## Ag-Cu compound Ag₉Cu (space group C2/m, #12), at 16 GPa
GFN1-xTB (tight binding) results
mean atomic volume: 17 A^3/atom

## TiAuAl (space group P63/mmc), +1.5% biaxial strain in the (10-10) plane
r2SCAN+SOC results
mean atomic volume: 16 A^3/atom

## manganese cobalt silicide (Mn₂Co₃Si) (space group Cmmm, #65), -1.5% biaxial strain in the (001) plane
GGA-PBEsol results
mean atomic volume: 11 A^3/atom

## ferrocene (C₁₀H₁₀Fe) (space group P2₁/c, #14), at 3 GPa
HSE06+D3 results
mean atomic volume: 8 A^3/atom

## COSe (space group R3m, #160), at 1 GPa
PET-OMAD-S+D3(BJ) (machine-learned potential) results
mean atomic volume: 19 A^3/atom

## W-Ru compound WRu₃ (space group Imm2, #44)
mBEEF results
mean atomic volume: 14 A^3/atom

## hafnium silicide (Hf₃Si) (space group Pmmn, #59)
vdW-DF2 results
mean atomic volume: 21 A^3/atom

## sillenite Bi₁₂ZrO₂₀
GGA-PBEsol results
mean atomic volume: 16 A^3/atom

## cubic Laves phase PuPt₂
DFT-LDA results
mean atomic volume: 18 A^3/atom
expt.: volume = 18.53 Å³/atom (diffraction)

## indium gallium aluminum nitride (In₆GaAlN₈) (space group P3m1, #156), -1.2% biaxial strain in the (0001) plane
r2SCAN meta-GGA results
mean atomic volume: 14 A^3/atom

## C₅FeO₅ (space group C2/c, #15), at 1.5 GPa
rVV10 results
mean atomic volume: 14 A^3/atom
expt.: C5FeO5 (C2/c) at ambient pressure: volume = 16.01 Å³/atom (diffraction)

## barium vanadium oxide (BaV₃O₈) (space group C2/m, #12), -1% biaxial strain in the (001) plane
r2SCAN meta-GGA results
mean atomic volume: 15 A^3/atom